DFT results

aluminium orthoborate in No. 182 by DFT (r2SCAN) => compression modulus 218 GPa [measured: AlBO3 (R-3c): bulk modulus = 207.2 GPa (synchrotron powder XRD in a diamond anvil cell at room temperature)]
KBa5Bi6O18 in No. 143 by DFT (r2SCAN) => calculated band gap 0.00 eV
Ni5O4S in No. 194, compare: mixture by PBEsol against the same mixture relaxed again => ΔE vs. competing-phase mixture (PBEsol) 51 meV per atom
TaV7O in I-4m2, (001) surface by DFT (PBEsol) => surface energy 2.89 J/m²
Hf3Ta7C6 in No. 6 by DFT (r2SCAN) => formation energy from the elements -0.79 eV/atom
Cu2SCl in No. 160 by DFT (r2SCAN) => formation energy from the elements -0.47 eV/atom
CrVO2(OH)2 in No. 12 by r2SCAN+rVV10 => density ρ 3.99 g/cm3, energy above the lowest-energy combination of other phases 26 meV per atom, cohesive energy 5.12 eV/atom
Sc2NbB5(170) in No. 63 by DFT (r2SCAN) => workfunction 3.80 eV
Fe3Co3Rh2 in No. 123 by DFT (r2SCAN) => site magnetic moment (max.) 3.22 μB, saturation magnetic polarisation Js 2.01 T, modulus of the electron spin polarization P(EF) 57 %, E(lowest non-FM order) − E(FM) 42 meV per magnetic atom
Ag2ZnSiTe4(102) in No. 82 by DFT (r2SCAN) => surface energy 0.34 J/m²
Zr2Mo3Al in No. 194 by DFT (r2SCAN) => volume 17.9 Å³ per atom
AlTeBr in Pbca, (001) surface by r2SCAN+rVV10 => surface energy 0.10 J/m²
BaMg2Bi2 in P-3m1 by DFT (r2SCAN) => formation energy from the elements -0.80 eV/atom
cesium stannate in No. 12 by DFT (r2SCAN) => net spin moment 0.00 μB per atom
Be2AlVO6 in No. 2, temperature: 300, grain: 20, mass of: Be, mass: 24.3 by Boltzmann equation in the hybrid HSE06, with Be's mass set to 24.3 => direction-averaged lattice thermal conductivity κ_lat at 300 K from the HSE06 phonon BTE with one element's atomic mass altered 11.91 W/(m·K), phonon thermal conductivity κph in the best heat-conducting direction at 300 K from HSE06 Boltzmann transport, with the mass of one atomic species altered 14.37 W/(m·K), smallest eigenvalue of κ_lat (HSE06, phonon BTE, T = 300 K, one element's mass altered) 9.11 W/(m·K), lattice thermal conductivity anisotropy ratio κ_max/κ_min at 300 K (BTE, HSE06, one element's mass changed) 1.58, HSE06-BTE mean phonon thermal conductivity κph at 300 K with no isotope disorder and the mass of one element substituted 11.91 W/(m·K), HSE06-BTE average phonon linewidth normalized by frequency at 300 K with mass substitution on one element 1.59 %
RbNaMgSb in No. 129 by DFT (r2SCAN) => photon-energy span of the optically clear window above the lowest-lying plasmon mode 0.64 eV, hyperbolic bandwidth 0.81 eV, chroma 17, lightness L* 59, color coordinate a* 16, CIELAB yellow-blue coordinate b* 6
ThAsH in No. 194, temperature: 300 by DFT (r2SCAN) => highest principal lattice thermal conductivity (LTC) at 300 K from an r2SCAN phonon BTE calculation 22.33 W/(m·K), Tr(κL)/3 of the isotopically pure material at 300 K (BTE, r2SCAN functional) 20.99 W/(m·K), four-phonon scattering rate of heat-carrying phonons normalized to their total rate at 300 K (Boltzmann equation, r2SCAN functional) 8.6 %, thermal-conductivity-weighted median phonon mean free path at 300 K from r2SCAN BTE calculations 70.1 nm, BTE-calculated LTC along the a axis at 300 K using r2SCAN 22.33 W/(m·K), κL along b at 300 K (r2SCAN, phonon BTE) 22.33 W/(m·K)
V4CrC4 in No. 87 by DFT (r2SCAN) => site magnetic moment (max.) 2.26 μB, saturation magnetic polarisation Js 0.00 T, modulus of the electron spin polarization P(EF) 0.00 %, E(lowest non-FM order) − E(FM) -81 meV per magnetic atom
Mo3Tc2Si3 in No. 69 by anisotropic Eliashberg theory in r2SCAN => anisotropic Eliashberg Tc with the r2SCAN functional (incl. SOC correction, if any) 8.8 K
DyFeB4 in No. 65 by DFT (r2SCAN) => smallest principal value of the plasma frequency tensor 2.47 eV, largest plasma energy ħω_p along any direction 3.07 eV, a-axis plasma frequency 3.01 eV, plasma frequency ωp along b 2.47 eV, ωp,c 3.07 eV, rms group velocity of electrons at the Fermi energy 4.07 10⁵ m/s
MgZr2O5 in No. 63 by DFT (r2SCAN) => BTE-calculated LTC along the a axis at 300 K using r2SCAN 10.37 W/(m·K), κL along b at 300 K (r2SCAN, phonon BTE) 8.06 W/(m·K), c-axis κ_lat at 300 K from first-principles Boltzmann transport (r²SCAN) 10.08 W/(m·K), thermal-conductivity-weighted median phonon mean free path at 300 K from r2SCAN BTE calculations 76.6 nm, Tr(κL)/3 of the isotopically pure material at 300 K (BTE, r2SCAN functional) 9.57 W/(m·K), four-phonon scattering rate of heat-carrying phonons normalized to their total rate at 300 K (Boltzmann equation, r2SCAN functional) 8.1 %
Nb9Bi in No. 129 by DFT (r2SCAN) => formation energy from the elements 0.00 eV/atom
GaHfNbO6 in No. 33 by hybrid DFT (HSE06) => calculated band gap 5.14 eV
La4Sc3AlO12 in No. 2 by DFT (r2SCAN) => ε(0) 30.9
Ta3Bi in No. 223 by Meep, on r2SCAN => dense-line contrast of the mask 94.1 %, mask ΔBF between two pitches 6.6 nm
In2SnSe3 in P3m1 by r2SCAN+rVV10 => volume 29.9 Å³ per atom
dilanthanum trisulfide in No. 62 by hybrid DFT (HSE06) => calculated band gap 1.72 eV [measured: La2S3 (phase not stated): band gap = 2.8 eV]
Nb5P3 in I4/mcm by DFT (PBEsol) => formation energy from the elements -0.89 eV/atom
scandium dodecaboride in No. 121 by DFT (r2SCAN) => volume 7.8 Å³ per atom [measured: ScB12 (Fm-3m): volume = 7.80 Å³/atom (diffraction)]
Ag2GeTe3(13-1) in No. 9 by r2SCAN+rVV10 (remark: may be polar) => surface energy 0.43 J/m²
Li3Ti5N8 in No. 166 by DFT (r2SCAN) => formation energy from the elements -1.43 eV/atom
CaCu9Zn4 in No. 140 by DFT (r2SCAN) => bulk resistivity at room temperature 11.2 uOhm cm